DFT results

1. Zr5N2 in C2/c, carbon in an interstitial position: r²SCAN binding energy for single-C insertion 1.56 eV, effective volume of one added carbon atom 1.9 Å^3, change in total magnetization of the cell upon insertion of one C atom 0.00 μB
2. BaMg2Ge2 in I4/mmm: r²SCAN E_f -0.6 eV atom⁻¹
3. K2NiF4-type Ca2GeO4, (001) surface plane: r²SCAN+rVV10 E_vac − E_VBM 4.7 eV
4. Ti2NbAlB8 in P6/mmm: r²SCAN E_f -0.7 eV atom⁻¹
5. NaZr3Te6 in P-3m1: optB86b-vdW calculated density 6.08 g/cc, energy relative to competing phases -2 meV/atom, density of states at the Fermi level 0.38 per eV per atom
6. La2WN3 in Immm, (001) surface plane: r²SCAN E_surf 0.9 J m-2
7. Mg2CdSe3 in Cc: DD-RSH-CAM with spin-orbit coupling computed energy by which the lowest direct gap exceeds the band gap with the DD-RSH-CAM functional 0.00 eV
8. CaO in F-43m: HSE06 E_f -2.8 eV atom⁻¹ [measured: CaO (Fm-3m): formation enthalpy -635 kJ/mol (298 K, Kubaschewski thermochemical tables)]